Simulation summary

optB88-vdW predicts that CuPbAs (space group No. 131) has a theoretical energy band gap of 0.00 eV. DFT (PBEsol) gives ordered InP$_{0.25}$As$_{0.5}$Sb$_{0.25}$ (space group No. 38) (-1.6% uniaxial strain along [010]) a theoretical energy band gap of 0.00 eV. PBE+D3(BJ) predicts that Sn$_3$Se$_4$Te$_2$ (space group No. 164) (+2% biaxial strain in the (0001) plane) has a theoretical energy band gap of 0.00 eV. DFT-LDA gives CdNi$_3$O$_4$ (space group No. 221) (-0.5% uniaxial strain along [111]) a theoretical energy band gap of 0.00 eV. r2SCAN meta-GGA predicts that TiSiN$_2$O (space group No. 4) has a theoretical energy band gap of 2.85 eV. AM05 gives Sc$_5$InN$_6$ (space group No. 12) (+1% biaxial strain in the (100) plane) a theoretical energy band gap of 0.42 eV. r2SCAN meta-GGA predicts that TaWTi (space group P3m1) has a theoretical energy band gap of 0.00 eV. DFT (PBEsol) gives Y$_2$Sc$_3$N$_5$ (space group No. 71) a theoretical energy band gap of 0.00 eV. GW (G0W0@PBE) gives ordered ZnS$_{0.75}$Se$_{0.25}$ (space group No. 156) a theoretical energy band gap of 2.75 eV. DFT-LDA predicts that Au$_4$AgIn$_2$Sn (space group No. 25) has a theoretical energy band gap of 0.00 eV. vdW-DF-cx gives Pb2TiSnO6 (space group Pmm2) a theoretical energy band gap of 1.85 eV. Experiment gives Ba2PbO4 (I4/mmm) a band gap of 1.7 eV (tetragonal, powder). HSE06@PBE predicts that Ruddlesden-Popper barium orthoplumbate has a theoretical energy band gap of 2.52 eV. Measurements on CrI3 (R-3) find an optical gap of 1.51 eV (film, 2 layers, 10 K, transmission absorption spectroscopy). HSE06 hybrid DFT gives chromium triiodide (space group No. 148) a theoretical energy band gap of 1.70 eV. HSE06 hybrid DFT gives Ba$_2$TiPbO$_6$ (space group No. 123) a theoretical energy band gap of 2.01 eV. HSE06@PBE predicts that Zn2SnGeO6 (space group R3) has a theoretical energy band gap of 3.36 eV. Experiment gives unstrained MnPS3 (monoclinic, C2/m) an optical gap of 3.0 eV. PBE0 predicts that MnPS3 (space group C2/m) (+1.5% uniaxial strain along [010]) has a theoretical energy band gap of 3.68 eV. In experiments on unstrained WS2 (P63/mmc), the band gap is 1.49 eV (scanning tunnelling spectroscopy). B3PW91 predicts that tungsten disulfide (space group No. 194) (+2.4% uniaxial strain along [11-20]) has a theoretical energy band gap of 1.84 eV. Experiment gives InSe (P63/mmc) a band gap of 1.34 eV (12 K, photoluminescence). GW (G0W0@PBEsol) gives β-indium monoselenide a theoretical energy band gap of 0.92 eV. In experiments on RbYS2 (R-3m), the band gap is 4.04 eV (doped, band edge in photoluminescence excitation). HSE06@PBE predicts that RbYS2 (space group R-3m) (-2% biaxial strain in the (11-20) plane) has a theoretical energy band gap of 3.30 eV. DFT-LDA predicts that ordered CdS$_{0.25}$Se$_{0.25}$Te$_{0.5}$ (space group No. 25) has a theoretical energy band gap of 0.00 eV. r2SCAN meta-GGA predicts that ZrTiWSi6 (space group P2) (+1.5% biaxial strain in the (001) plane, other dimensions held) has a theoretical energy band gap of 0.00 eV. HSE06 hybrid DFT gives ordered AlTe$_{0.5}$Se$_{0.5}$ (space group No. 187) (+1.5% shear strain between [11-20] and [0001]) a theoretical energy band gap of 1.44 eV. HSE06 hybrid DFT gives CaCdGeP$_2$ (space group No. 186) (+2% uniaxial strain along [11-20]) a theoretical energy band gap of 0.17 eV. r2SCAN meta-GGA predicts that normal spinel Mg2SnO4 (space group Fd-3m) has a theoretical energy band gap of 2.71 eV.